Computed values

PtFeMn (Fmm2) (on the lattice of MnFeNi) was studied in RPBE, where its mean density of states in a window of roughly ±0.4 eV centred on E<sub>F</sub> equals 0.917 states/eV per atom and its max. atomic spin moment m<sub>s</sub> equals 1.642 Bohr magnetons.

HfZrMo2N4 (Cm) was studied in DFT-PBEsol, where its mean density of states in a window of roughly ±0.4 eV centred on E<sub>F</sub> equals 0.245 states/eV per atom and its total energy minus that of the Pmm2 configuration in which 46% of pairs are unlike equals -170.9 meV per atom.

Within DFT-PBEsol, FeMn<sub>2</sub>Te<sub>3</sub> (R-3c) (at 4 GPa) is found to have a mean density of states in a window of roughly ±0.4 eV centred on E<sub>F</sub> of 1.072 states/eV per atom, a spin polarisation near the Fermi level of -28.63 % and a max. atomic spin moment m<sub>s</sub> of 1.991 Bohr magnetons.

Within r²SCAN+D3(BJ), ReMoS<sub>4</sub> (C2/m) (-2% uniaxial strain along [001]) is found to have a mean density of states in a window of roughly ±0.4 eV centred on E<sub>F</sub> of 0.419 states/eV per atom, an energy relative to the unstrained structure of 3.422 meV per atom and a longitudinal stress in uniaxial tension (+) or compression (−) of -3.111 GPa.

Within RPBE, NbWMo2Se8 (P-6m2) is found to have a mean density of states in a window of roughly ±0.4 eV centred on E<sub>F</sub> of 0.220 states/eV per atom.

ordered Ta<sub>0.25</sub>Nb<sub>0.75</sub>O<sub>2</sub> (Pmmm) was studied in revTPSS, where its mean density of states in a window of roughly ±0.4 eV centred on E<sub>F</sub> equals 0.456 states/eV per atom.

Within GFN1-xTB (tight binding), Mo<sub>2</sub>WNbS<sub>8</sub> (Cm) (+2.4% uniaxial strain along [010]) (remark: doubtful: the average over energy may be far from the value at the Fermi level itself, and can even change the other way) is found to have a mean density of states in a window of roughly ±0.4 eV centred on E<sub>F</sub> of 0.363 states/eV per atom.

Within DFT-PBEsol, ordered Hf<sub>0.5</sub>Zr<sub>0.5</sub>NiAl (P-62m) is found to have a mean density of states in a window of roughly ±0.4 eV centred on E<sub>F</sub> of 0.517 states/eV per atom.

Within DFT-PBEsol, NiCdAg<sub>3</sub>Se<sub>4</sub> (P-43m) (spins alternating (110) planes) is found to have a mean density of states in a window of roughly ±0.4 eV centred on E<sub>F</sub> of 0.755 states/eV per atom and a max. atomic spin moment m<sub>s</sub> of 0.505 Bohr magnetons.

Within DFT (LDA), Sn<sub>3</sub>VS<sub>8</sub> (P2/m) (-1.5% uniaxial strain along [100]) is found to have a mean density of states in a window of roughly ±0.4 eV centred on E<sub>F</sub> of 0.342 states/eV per atom, a spin polarisation near the Fermi level of 39.11 % and a max. atomic spin moment m<sub>s</sub> of 0.688 Bohr magnetons.

Within DFT-PBEsol, Ta<sub>2</sub>CN (Cm) is found to have a mean density of states in a window of roughly ±0.4 eV centred on E<sub>F</sub> of 0.496 states/eV per atom and a total energy minus that of the Imm2 configuration in which 62% of pairs are unlike of -1.398 meV per atom.

Within LAK, Ti2WMoS8 (P3m1) (+3.6% shear strain between [1-100] and [11-20]) is found to have a mean density of states in a window of roughly ±0.4 eV centred on E<sub>F</sub> of 0.132 states/eV per atom.

Within DFT-PBEsol, PVO<sub>4</sub> (Cmmm) is found to have a mean density of states in a window of roughly ±0.4 eV centred on E<sub>F</sub> of 0.360 states/eV per atom and a max. atomic spin moment m<sub>s</sub> of 1.064 Bohr magnetons. Measurements on PVO4 (Cmcm) find an ordered moment of 0.8 μB (for V, 2 K, neutron powder diffraction).

Os<sub>2</sub>RbS<sub>6</sub> (Fd-3m) was studied in DFT-PBE, where its mean density of states in a window of roughly ±0.4 eV centred on E<sub>F</sub> equals 0.954 states/eV per atom.

MoTiSi<sub>4</sub> (P2/c) was studied in BLYP, where its mean density of states in a window of roughly ±0.4 eV centred on E<sub>F</sub> equals 0.416 states/eV per atom.

SnMn<sub>3</sub>N (R-3m) was studied in DFT (LDA), where its mean density of states in a window of roughly ±0.4 eV centred on E<sub>F</sub> equals 0.629 states/eV per atom and its max. atomic spin moment m<sub>s</sub> equals 2.923 Bohr magnetons. Measurements on SnMn3N (Pm-3m) find an ordered moment of 2.5 μB (powder, for Mn, 250 K, neutron diffraction).

Within DFT (LDA), Co<sub>7</sub>Ge<sub>4</sub> (P-6m2) (+1% biaxial strain in the (0001) plane) is found to have a mean density of states in a window of roughly ±0.4 eV centred on E<sub>F</sub> of 1.145 states/eV per atom, a spin polarisation near the Fermi level of -23.34 %, a max. atomic spin moment m<sub>s</sub> of 0.825 Bohr magnetons, an energy relative to the unstrained structure of 3.216 meV per atom and a mean in-plane stress σ<sub>∥</sub> (positive = tensile) of 4.428 GPa.

Mo3VS4Se4 (P3m1) (+1% biaxial strain in the (0001) plane) was studied in rSCAN, where its mean density of states in a window of roughly ±0.4 eV centred on E<sub>F</sub> equals 0.081 states/eV per atom, its spin polarisation near the Fermi level equals -28.04 % and its max. atomic spin moment m<sub>s</sub> equals 1.004 Bohr magnetons.

ZrNbSi<sub>2</sub>O<sub>8</sub> (I-4m2) (+2.4% uniaxial strain along [001]) was studied in DFT-PBE, where its mean density of states in a window of roughly ±0.4 eV centred on E<sub>F</sub> equals 0.264 states/eV per atom.

ordered ZrSe<sub>0.5</sub>Te<sub>1.5</sub> (P-3m1) (P-3m1 order with 20% unlike pairs) was studied in DFT (LDA), where its mean density of states in a window of roughly ±0.4 eV centred on E<sub>F</sub> equals 0.481 states/eV per atom.

Ni<sub>2</sub>PtGeSi<sub>2</sub> (Pmm2) (at 4 GPa) was studied in DFT (r2SCAN), where its mean density of states in a window of roughly ±0.4 eV centred on E<sub>F</sub> equals 0.244 states/eV per atom.

BAlAsSb (P3m1) (at 4 GPa) was studied in DFT-PBEsol, where its mean density of states in a window of roughly ±0.4 eV centred on E<sub>F</sub> equals 0.081 states/eV per atom.

bismuth-I was studied in DFT-PBE (remark: doubtful), where its mean density of states in a window of roughly ±0.4 eV centred on E<sub>F</sub> equals 0.162 states/eV per atom.

Within TPSS, Zr<sub>3</sub>CN<sub>2</sub> (C2/m) (C2/m order with 50% unlike pairs) is found to have a mean density of states in a window of roughly ±0.4 eV centred on E<sub>F</sub> of 0.289 states/eV per atom.